Simulation summary

Sn2Ge2SSe3 (No. 6), 2/2 superlattice; DFT-LDA; calculated Eg: 0.52 eV
Pt4Ag2InGa (No. 123), 1/1 superlattice; GGA-PBEsol; cell volume per atom: 15.8 Å³ per atom
Pt2Al (No. 139); r²SCAN; formation energy from the elements: -0.87 eV/atom [experiment: Pt2Al (Pmma): formation enthalpy -264 kJ/mol (quoted from the de Boer 1988 and Pretorius 1991 compilations)]
Sc4Mn2Fe2Si3Ge (No. 6), 4/4 superlattice; GGA-PBEsol; cell volume per atom: 14.8 Å³ per atom